DFT results

Compound, Symmetry, System, Method, Remark, ω_max(Γ) [cm^-1], measured
Ca2SnO4 (dicalcium stannate), Pbam, (001) in-plane biaxial strain of +3%, PBEsol, without LO-TO splitting, 570, -
In2SbS, P4/mmm, -, r²SCAN, without LO-TO splitting, 185, -
YGe3, Cmcm, "biaxially strained by +2.4% in the (010) plane, cell otherwise fixed", PBEsol, without LO-TO splitting, 244, -
K2Na2SnO4, C2/m, -, HSE06, without LO-TO splitting, 534, -
LaSc4, I4/mmm, -1.2% uniaxial strain along [001], SevenNet-l3i5 (machine-learned potential), without LO-TO splitting, 180, -
NiAs-type magnesium selenide, P6_3/mmc, (0001) in-plane biaxial strain of +1.5%, r²SCAN, without LO-TO splitting, 373, -
NaCl-type gallium monophosphide, -, -, HSE06, without LO-TO splitting, 131, GaP (F-43m): highest zone-centre phonon = 364.2 cm⁻¹ (far-infrared ellipsometry)
Al2SiS, I-42d, under uniaxial strain of -1% in the [100] direction, PBEsol, without LO-TO splitting, 468, -
ordered Si0.1Ge0.9, I-4m2, -, HSE06, without LO-TO splitting, 403, -
CoAuBi3, P2_1/m, "biaxially strained by +2% in the (001) plane, cell otherwise fixed", r²SCAN, without LO-TO splitting, 218, -
V5Mo, P-3m1, "biaxially strained by +2.4% in the (0001) plane, cell otherwise fixed", PBEsol, without LO-TO splitting, 266, -
Sn3Pb3S2Se4, C2, "biaxially strained by +1% in the (010) plane, cell otherwise fixed", PET-OMat-S (machine-learned potential), without LO-TO splitting, 176, -
SrCaPt2Ga, Imm2, "biaxially strained by -1.5% in the (010) plane, cell otherwise fixed", PBEsol, without LO-TO splitting, 231, -
RbLaIn2Cl6, R3, +0.8% biaxial strain in the (10-10) plane, r²SCAN, without LO-TO splitting, 243, -
Al6Si5, R-3c, (0001) in-plane biaxial strain of -2.4%, HSE06, without LO-TO splitting, 462, -
rock-salt yttrium(III) nitride, Fm-3m, -, PET-OMAD-S (machine-learned potential), without LO-TO splitting, 235, -